| Crystal | Symmetry | Case | Theory | Remark | Result | experimental value |
|---|---|---|---|---|---|---|
| honeycomb Na$_{2}$IrO$_{3}$ | - | - | DFT-PBE | - | enthalpy of formation -1.2 eV atom⁻¹ | - |
| Ta$_{4}$NbC$_{5}$ | C2/m | W$_{\mathrm{Ta}}$ center (site 2 of 2), substituted fraction x = 1/12 | MACE-MPA-0 (machine-learned potential) | - | substitution energy E$_{sub}$ 1.5 eV | - |
| Zr$_{2}$TiSe$_{6}$ | C2/m | Ta$_{\mathrm{Zr}}$ center, substituted fraction x = 1/6 | SevenNet-0 (machine-learned potential) | doubtful: it includes the strain energy of another functional's geometry | substitution energy E$_{sub}$ 1.6 eV | - |
| CsCl-type CsAu | - | - | PET-OMAD-S (machine-learned potential) | - | volume 36 Å^3/atom | volume = 38.60 Å³/atom (293 K, diffraction) |
| HfTi$_{2}$ | P-6m2 | (11-20) slab, 11.6 Å thick film | DFT-PBEsol | - | mean NN distance 2.733 Å; distance between the top and bottom atomic planes of the slab 9.451 Å; minimum nearest-neighbour distance 2.631 Å | - |
| GeSi$_{9}$ | R3m | - | PET-OMAD-S (machine-learned potential) | - | enthalpy of formation 0.0 eV atom⁻¹ | - |
| ScCuOS | Pmm2 | Zn substituting for Cu, 25% Zn | LAK | - | theoretical widest gap in the density of states around E$_{F}$ 0.501 eV; theoretical HOMO-LUMO gap 0.000 eV | - |
| KI | Fm-3m | (001) slab, 14.4 Å thick film | HSE06@PBE | - | electron affinity χ 1.6 eV | KI (Fm-3m): electron affinity = 1.1 eV |
| rutile GeO$_{2}$ | P4$_{2}$/mnm | (100) slab, 13.3 Å thick film | PBE+D3(BJ) | doubtful: it includes the strain energy of another functional's geometry | surface formation energy 1.1 J m⁻² | - |
| C15 Laves phase BaPd2 | Fd-3m | Au substituting for Pd, 1 in 16 | DFT-r2SCAN | - | substitution energy E$_{sub}$ 0.0 eV | - |
| YAl$_{2}$InN$_{4}$ | Cmmm | - | revTPSS | - | volume 11 Å^3/atom | - |
| KLaHf$_{2}$O$_{6}$ | I-42m | (100) slab, 11.4 Å thick film | DFT-HSE06 | - | electron affinity χ 1.6 eV | - |